First-principles data

Formula, Symmetry, System, Theory, ΔHf [eV/atom], experiment
Bi4Ti3O12 (bismuth titanate), P-1, -, DFT (PBEsol), -2.10, -
Al4GeC4, Pnnm, -, DFT (r2SCAN), -0.04, -
FGdHf7O15, P1, -, DFT (r2SCAN), -3.80, -
Al2Pd2Pt3, Ibam, -, DFT (r2SCAN), -0.76, -
As2Sr4Te, I-42d, -, r2SCAN+rVV10, -1.57, -
As2KRh2, I4/mmm, -, DFT (r2SCAN), -0.71, -
RbAu (rubidium auride), Cmcm, -, HSE06+D3, -0.13, -
CNb2Se2, P-3m1, -, DFT (r2SCAN), -0.91, -
Cs3F3GeO2, I4cm, -, hybrid DFT (HSE06), -2.31, -
Ag24(AsO4)7(PO4), R3, -, hybrid DFT (HSE06), -0.73, -
CaSbSc, P4/nmm, -, DFT (PBEsol), -0.85, -
Ti2GaGeC, P21/m, -, DFT (r2SCAN), -0.68, -
Ba4Nb2O17Rb4TiW, P1, -, DFT (r2SCAN), -2.74, -
AsB5Hf2N4Zr6, P63/mmc, -, DFT (r2SCAN), -1.36, -
HfNi3, I4/mmm, -, DFT (r2SCAN), -0.44, HfNi3 (P63/mmc): formation enthalpy -200 kJ/mol
CuMo11O48Ta12, P1, -, r2SCAN+U, -2.66, -
KPt2Te3, R-3m, -, r2SCAN+rVV10, -0.64, -
ordered Ga0.25Al0.75P, Pmn21, -, DFT (r2SCAN), -0.68, -
BiCa7Cu16O32, P-4, -, r2SCAN+U, -1.41, -
Ni3Si4Zr2, Cmce, -, DFT (r2SCAN), -0.80, -
Ac2O4Zn, Pnma, -, hybrid DFT (HSE06), -2.87, -
Cu3LiSi, Cmcm, -, DFT (r2SCAN), -0.15, -
spurrite (CCa5O11Si2), -, -, DFT (r2SCAN), -3.10, formation enthalpy -1410.1 kcal/mol (spurrite)
MgZn4Se5, Pmn21, -, DFT (r2SCAN), -0.94, -
Li2ZnGeSe2S2, Pc, -, r2SCAN+rVV10, -0.96, -
CuMo3O18W3, P3, -, DFT (r2SCAN), -2.04, -
AgAlSSe, I212121, -, r2SCAN+rVV10, -0.81, -
BaCu2ZrS4, P2221, -, r2SCAN+rVV10, -1.33, -
Ba2O6TeZn, Fm-3m, -, r2SCAN+rVV10, -2.29, -
CuHg2Na2Y2, I4/mmm, -, r2SCAN+rVV10, -0.28, -
Al6Fe4Ga, I4mm, NM calculation, DFT (r2SCAN), -0.04, -
As11Ga23Ge2P12, P3m1, NM calculation, hybrid DFT (HSE06), -0.43, -